Computed values

KBrI₆ (C2/m, No. 12) | PBEsol | V/N 46.0 Å3/atom
tungsten vanadium oxide (WV₃O₈) (Cmmm, No. 65), -1% biaxial strain in the (001) plane | PBEsol | V/N 10.0 Å3/atom
SrRhO₆Br (P312, No. 149) | MS2 | V/N 13.5 Å3/atom
AuIn₃P₂Te₂ (P4̄m2, No. 115) | PBEsol | V/N 28.8 Å3/atom
lithium tantalum oxide (LiTaO₃) (Pnma, No. 62), at 12 GPa | r2SCAN | V/N 8.5 Å3/atom; vs experimental value: LiTaO3 (R3c) at ambient pressure: volume 10.56 Å³/atom (diffraction)
Co-Pt-Ni-Al compound CoPtNi₃Al₃ (Amm2, No. 38) | PBEsol | V/N 11.9 Å3/atom
Nb2Si3C5 (I-4m2) | MACE-MPA-0 (machine-learned potential) | V/N 11.9 Å3/atom
In₂Al₆Sb₅As₃ (P3m1, No. 156), -0.5% biaxial strain in the (0001) plane | r2SCAN | V/N 28.1 Å3/atom
MnCo2B4 (Immm), spins up-down-up-down | LDA | V/N 7.3 Å3/atom
aluminum scandium oxide (Al₃ScO₆) (R3̄, No. 148) | LAK | V/N 9.8 Å3/atom
CrW₃C₂N₂ (P6̄m2, No. 187) | optB86b-vdW | V/N 9.8 Å3/atom
Bi₃SbO₂S₄ (Cm, No. 8), at 3 GPa | PBEsol | V/N 20.4 Å3/atom
Pb₅S₂SeTe₂ (I4mm, No. 107), +3% biaxial strain in the (110) plane | PBEsol | V/N 31.4 Å3/atom
NiAs-type MgTe (P6₃/mmc, No. 194), +3% biaxial strain in the (0001) plane | PBEsol | V/N 26.9 Å3/atom; vs experimental value: unstrained MgTe (P63mc): volume 32.42 Å³/atom (diffraction)
Pb₂BeSSe₂ (I4mm, No. 107) | PBEsol | V/N 23.6 Å3/atom
Ca-Mg-Au-Ga compound Ca₂MgAu₄Ga₃ (P4̄m2, No. 115) | PET-OMat-S (machine-learned potential) | V/N 21.4 Å3/atom